Calculated properties

- AlSbO4 [I4_1md], start: r²SCAN: G₀W₀@r2SCAN minimum over k of E_c(k) − E_v(k) in r2SCAN-based G0W0 4.35 eV, offset of the smallest direct gap above the band gap in G0W0 starting from r2SCAN 0.00 eV
- Ag9Au7S8 [R-3m]: r2SCAN meta-GGA optical dielectric constant 9.06, frequency of the lowest Γ-point optical mode -3 1/cm, maximum zone-center phonon frequency with LO-TO splitting 377 1/cm
- rhombohedral GeSb2Te4: r2SCAN+D4 with independent particles and r2SCAN+D4's gap, where absorption reaches 1 per μm (remark: by direct transitions alone, 0.14 eV above the indirect gap) threshold energy hν for an absorption coefficient of 1 per micron 0.55 eV
- TcMgB4 [Pmmm]: r2SCAN meta-GGA volumetric mass density 5.24 g/cm3, atomisation energy per atom 5.70 eV/atom, N(E_F) 0.264 per eV per atom
- KPd3Bi4 [P-3m1]: DFT (PBEsol) ΔE_f -0.3 eV/atom
- CuI [P4/nmm]: r2SCAN+rVV10 mean atomic volume 26 Å3/atom; vs observed: CuI (F-43m): volume = 29.08 Å³/atom (diffraction)
- mackinawite (FeS) [P4/nmm], no spin: r2SCAN meta-GGA ΔE_f -0.3 eV/atom; vs observed: FeS (troilite, P-62c): formation enthalpy = -101 kJ/mol (298.15 K)
- PbS2C2N2 [C2/c]: r2SCAN+rVV10 volumetric mass density 4.18 g/cm3, energy relative to competing phases 250 meV/atom, atomisation energy per atom 4.85 eV/atom; vs observed: density = 3.82 g/cm³ (298 K)